Computed values

NaI in Fm-3m, Se substituting for I, 1 in 16 by PBEsol => net spin moment of the cell 1 μB, largest spin moment on one atom 0.408 μB
Na5LiF6 in P-3m1, neutral F vacancy (site 2 of 3), 36-site supercell, all Δμ = 0 relative to the elemental phases by PBE (remark: doubtful) => formation energy 6.47 eV
RuRhAgAl in F-43m by PBE => bulk modulus 181 GPa
LaScO3 in R-3c by PBEsol => hole mass (harmonic mean over directions) 0.811 m_e, highest zone-centre vibration of the computed cell 690.3 cm⁻¹
Li2SnN2 in P-3m1, (11-20) surface plane, 8.1 Å thick layer by r2SCAN => electron affinity 3.50 eV
H4MnO2Br2 in C2/m by PBE => formation energy -0.97 eV/atom
Ga4AlAsPSb3 in P1 by PBE => volume 26.6 Å³/atom
Ni6TlAlN2 in P4/mmm, Zn substituting for Ni (12-fold site), 16.7% Zn by PW91 => density of states within about 0.4 eV of the Fermi level 0.589 states/eV per atom
GaInAsSb in R3m, (11-20) surface plane, 8.6 Å thick layer by PBE (remark: doubtful: it includes the strain energy of another functional's geometry) => surface energy 0.43 J/m2
theta-TaN, (11-20) surface plane, 10.3 Å thick layer by PBE => density of states within about 0.2 eV of the Fermi level 0.432 states/eV per atom
TaNbC in P3m1, (11-20) surface plane, 4.7 Å thick layer by PBEsol => surface energy 3.48 J/m2
IrPtPd2Si4 in Pm, neutral Ir vacancy, 32-atom supercell by PBEsol => density of states within about 0.4 eV of the Fermi level 0.224 states/eV per atom
Ta2NbGe6 in C222 by PBE => lattice constant a 5.000 Å, lattice constant b 8.659 Å, lattice constant c 6.813 Å, density 10.03 g/cm³, mean distance to the nearest neighbour 2.684 Å, shortest distance between two atoms 2.679 Å
SnS in Pnma by WC => volume 23.9 Å³/atom; vs expt.: volume = 24.54 Å³/atom (diffraction)
zinc-blende GaP in F-43m by PBEsol => lattice constant a 5.442 Å; vs expt.: a = 5.45 Å (zincblende, table headed low temperature)
CsI in Fm-3m, (001) surface, 11.7 Å film by r2SCAN => surface energy 0.08 J/m2